## In5B2N7 in R3m
GGA-PBEsol results
volume: 12.7 Å^3/atom

## barium antimonate in P-31m, -3.6% (11-20) biaxial strain, out-of-plane dimension fixed
GGA-PBEsol results
frequency of the lowest Γ-point optical mode (negative values denote imaginary frequencies): 104.8 cm-1
average ε∞: 3.519
polarization-averaged long-wavelength refractive index: 1.876

## CuPt-ordered GaP0.5As0.5, +2% (0001) biaxial strain, out-of-plane dimension fixed
GGA-PBEsol results
mean nearest-neighbour distance: 2.405 Å
smallest first-neighbour distance of gallium: 2.370 Å
d_max from Ga to its first coordination shell: 2.465 Å

## ordered In0.25Al0.75P0.5As0.5 in Pm, +2.4% (001) biaxial strain, out-of-plane dimension fixed
GGA-PBE results
remark: without LO-TO splitting
top zone-centre optical mode: 368 cm-1

## ZnS in P63/mmc
LDA results
remark: doubtful: the gap is so narrow that the bands may be crossed or inverted
computed E_gap: 0.14 eV
observed: ZnS (phase not stated): band gap 3.6 eV (bulk)

## NbTiSe4 in Pmn21
r²SCAN results
formation enthalpy: -0.99 eV atom⁻¹

## La2O2Bi2Se3S, two-dimensional (2D) nanosheet
HSE results
computed minimum direct band gap: 1.115 eV

## Y2HfTiO7 in Cm, -3% biaxial strain in the (010) plane, other dimensions held
GW (G₀W₀@PBE) results
computed E_gap: 6.10 eV

## HfMoS2Te2 in P3m1, -1.6% biaxial strain in the (0001) plane
GGA-PBEsol results
electronic density of states near the Fermi level (within about 0.2 eV): 0.439 states/eV per atom

## ScBiAl2O6 in R3
GGA-PBEsol results
ρ_calc: 6.485 g/cm^3
mean nearest-neighbour distance: 1.953 Å
unit-cell edge length a: 5.217 Å
c-axis lattice parameter: 13.16 Å
average Bi-site bond length (6 nearest neighbors): 2.385 Å

## ordered Sc1.5Al1.5YN4 in Cm, -2.4% (010) biaxial strain, out-of-plane dimension fixed
r²SCAN results
harmonic mean of the directional hole effective masses: 0.646 mₑ
strain energy: 19.55 meV per atom
mean biaxial stress (tension positive): -11.79 GPa

## B2Al4PAs5 in Cm
WC results
remark: doubtful: it includes the strain energy of another functional's geometry
formation enthalpy: -0.17 eV atom⁻¹

## PbCdSe2 in P4/mmm
LAK results
formation enthalpy: -0.63 eV atom⁻¹

## Ge5Si9 in R3m, +1% biaxial strain in the (10-10) plane
Tersoff (force field) results
strain energy: 2.433 meV per atom
mean biaxial stress (tension positive): 1.824 GPa

## HfSnO4 in Cmmm, -1% uniaxial strain along [010]
LDA results
computed minimum direct band gap: 2.021 eV

## ordered CdS0.5Se0.25Te0.25 in R3m, biaxial ε∥ = +2%, (0001) plane
GGA-PBEsol results
unit-cell edge length a: 4.366 Å
c-axis lattice parameter: 41.39 Å
ρ_calc: 5.251 g/cm^3
mean nearest-neighbour distance: 2.591 Å
smallest first-neighbour distance of cadmium: 2.519 Å
d_max from Cd to its first coordination shell: 2.811 Å

## Nb3As in Pm-3n, +3.38% shear strain between [001] and [110]
LDA results
remark: doubtful
electronic density of states near the Fermi level (within about 0.2 eV): 0.463 states/eV per atom

## Cr-Tl compound Cr2Tl in I4/mmm, +0.5% [001] uniaxial strain
GGA-PBE results
remark: without LO-TO splitting
top zone-centre optical mode: 324 cm-1

## silver indium silicide AgInSi in I4mm
rev-vdW-DF2 results
ρ_calc: 7.109 g/cm^3
mean nearest-neighbour distance: 2.872 Å
unit-cell edge length a: 3.082 Å
c-axis lattice parameter: 12.33 Å
average Ag-site bond length (4 nearest neighbors): 2.767 Å

## tin zirconium oxide SnZrO3 in Pm-3m
GGA-PBEsol results
volume: 14.1 Å^3/atom

## Zn6S2Se3Te in P3m1, +3% shear deformation between [0001] and [1-100]
HSE06@PBE results
computed minimum direct band gap: 1.158 eV

## manganese disulfide in Pnnm
SCAN results
magnetic moment: 0.00 μB per atom

## cubic perovskite calcium titanate, at p = 3 GPa
LAK results
volume: 11.5 Å^3/atom
observed: CaTiO3 (Pnma) at ambient pressure: volume 11.17 Å³/atom (diffraction)

## ordered Sn0.25Si0.75O2 in Fmm2, at p = 3 GPa
WC results
CBM effective mass: 4.59 mₑ

## ordered GaTe0.75S0.25 in P3m1, biaxial ε∥ = -1%, (0001) plane
PBE+D3 results
volume: 28.4 Å^3/atom

## ordered Ba0.5Sr0.5In2As2 in P-3m1
GGA-PBE results
volume: 30.4 Å^3/atom

## Lu-Ga compound LuGa3 in Pm-3m, +4.5% [111] uniaxial strain
r²SCAN results
volume: 18.5 Å^3/atom
observed: unstrained LuGa3 (Pm-3m): volume 18.11 Å³/atom (diffraction)

## Ba-Al compound BaAl2 in P4/nmm
GGA-PBEsol results
frequency of the lowest Γ-point optical mode (negative values denote imaginary frequencies): 80.12 cm-1

## Mo-Cu-Al compound MoCu2Al in P4/mmm
MACE-MPA-0 (machine-learned potential) results
frequency of the lowest Γ-point optical mode (negative values denote imaginary frequencies): 125.5 cm-1

## Sc3YB2N6 in Cm, -3% (100) biaxial strain, out-of-plane dimension fixed
LDA results
CBM effective mass: 1.00 mₑ

## Ir-Ru-Co compound IrRuCo2 in P4/mmm
GGA-PBEsol results
magnetic moment: 0.53 μB per atom

## LiSbO2 in C2/c
LDA results
computed E_gap: 0.52 eV